{"compound": "Si1 Sn2 Ti3 Zr3", "space_group": "P6̄2m, hexagonal", "method": "HSE06", "density of states within about 0.2 eV of the Fermi level [states/eV per atom]": 0.320}
{"compound": "Ag2 Cd1 Ge1 S2 Te2", "space_group": "Fmm2, orthorhombic", "method": "PET-OMat-S (machine-learned potential)", "bulk modulus [GPa]": 43}
{"compound": "Ge1 Hf2", "space_group": "I4/mcm, tetragonal", "method": "mBEEF", "density of states within about 0.2 eV of the Fermi level [states/eV per atom]": 0.390}
{"compound": "As2 Ca1 La1 Zn2", "space_group": "P3̄m1, trigonal", "method": "PET-OMat-S (machine-learned potential)", "elastic constant C44 [GPa]": 45.33, "Poisson's ratio (Hill average)": 0.218, "longitudinal speed of sound in a polycrystal [km/s]": 4.299, "transverse speed of sound in a polycrystal [km/s]": 2.582, "elastic Debye temperature [K]": 300.1}
{"compound": "C2 Ge1 N2 S2", "space_group": "P1̄, triclinic", "method": "optB88-vdW", "electron effective mass [electron masses]": 0.96}
{"compound": "In1 Li2 Na1 P2", "space_group": "P3̄m1, trigonal", "method": "mBJ", "electron effective mass [electron masses]": 0.53}
{"compound": "Li2RuZnC6N6", "space_group": "Fm-3m", "method": "WC", "calculated band gap [eV]": 2.8}
{"compound": "bismuth oxyselenide (Bi₂O₂Se)", "space_group": "I4/mmm, tetragonal", "system": "biaxial ε∥ = +1%, (100) plane", "method": "r2SCAN", "remark": "without LO-TO splitting", "highest zone-center phonon [cm⁻¹]": 430}
{"compound": "Ca1 Mg1 Y1 Zn1", "space_group": "P4mm, tetragonal", "method": "r2SCAN", "formation energy [eV per atom]": -0.2}
{"compound": "Li5In4", "space_group": "P-3m1", "method": "MACE-MPA-0 (machine-learned potential)", "formation energy [eV per atom]": -0.3}
{"compound": "ordered CuIn₀.₅Ga₀.₅", "space_group": "P4/mmm, tetragonal", "method": "PBEsol", "remark": "doubtful", "mean Fermi velocity [10⁵ m/s]": 8.602}
{"compound": "MoPt2-type VPt2", "space_group": "Immm", "system": "+2% biaxial strain in the (001) plane", "method": "WC", "volume [Å³ per atom]": 15, "observed": "unstrained VPt2 (Immm): volume = 14.39 Å³/atom (diffraction)"}